D019 trititanium aluminide, (0001)-plane biaxial strain: -0.75%
functional: DFT (PBEsol)
lattice constant a: 5.640 Å
lattice constant c: 4.623 Å
density: 4.448 g/cm³
mean distance to the nearest neighbour: 2.777 Å
shortest distance from Ti to its first shell of neighbours: 2.766 Å
longest distance from Ti to its first shell of neighbours: 2.874 Å
measured: unstrained Ti3Al (D0_19, P63/mmc): a = 5.798, c = 4.641 Å (powder, 25.5 at.% Al, X-ray diffraction); unstrained Ti3Al (P63/mmc): density = 4.2 g/cm³

CHfSiSn in Pmm2
functional: revTPSS
remark: doubtful: it includes the strain energy of another functional's geometry
formation energy: 0.34 eV/atom

CdSnSe2 in P4mm
functional: rev-vdW-DF2
density of states within about 0.2 eV of the Fermi level: 0.219 states/eV per atom
mean Fermi velocity: 4.428 10⁵ m/s

S3TaTeZr in P3m1
functional: DFT (LDA)
density of states within about 0.2 eV of the Fermi level: 0.780 states/eV per atom

Au in Fm-3m
functional: DFT (LDA)
elastic constant C44: 51.95 GPa
Poisson's ratio (Hill average): 0.439
longitudinal speed of sound in a polycrystal: 3.396 km/s
transverse speed of sound in a polycrystal: 1.117 km/s
elastic Debye temperature: 147.8 K
measured: C44 = 42 GPa (cubic, single crystal, 296.5 K), Poisson's ratio = 0.42, longitudinal speed of sound = 3.24 km/s (polycrystal, 295 K), transverse speed of sound = 1.2 km/s (polycrystal, 295 K), Debye temperature = 164 K (calorimetric)

NbS8Ta3, 2D slab, biaxial in-plane strain ε = +3%
functional: PET-MAD-S 1.6 (machine-learned potential)
energy relative to the unstrained cell: 21.88 meV/atom
mean in-plane stress, positive in tension: 3.506 N/m

In3Li in Pm-3m
functional: PW91
shear modulus (Hill average): 8.83 GPa
Young's modulus (Hill average): 24.16 GPa
elastic constant C11: 44.17 GPa
elastic constant C12: 23.83 GPa
elastic constant C44: 8.03 GPa
Poisson's ratio (Hill average): 0.368

NaLiAg2In4S8 in C2, +3% biaxial strain in the (001) plane
functional: DFT (r2SCAN)
mean electron effective mass: 0.22 m_e